PET-MAD-S 1.6 (machine-learned potential) run on NaInS2 [R-3m], +1% biaxial strain in the (0001) plane finished: volume = 21.3 Å3/atom [expt.: unstrained NaInS2 (R-3m): volume = 20.76 Å³/atom (diffraction)]
WC run on ordered Sn0.5Ge0.5 [F-43m, #216] (remark: doubtful) finished: electronic DOS in a window of about ±0.2 eV centered on the Fermi energy = 0.043 states/eV per atom
r2SCAN+rVV10 run on ordered Mg0.25Zn0.75O [P-4m2, #115], +4.5% uniaxial strain along [110] finished: volume = 11.8 Å3/atom
DFT (PBEsol) run on Pb3VMnO8 [R3m] finished: volume = 14.1 Å3/atom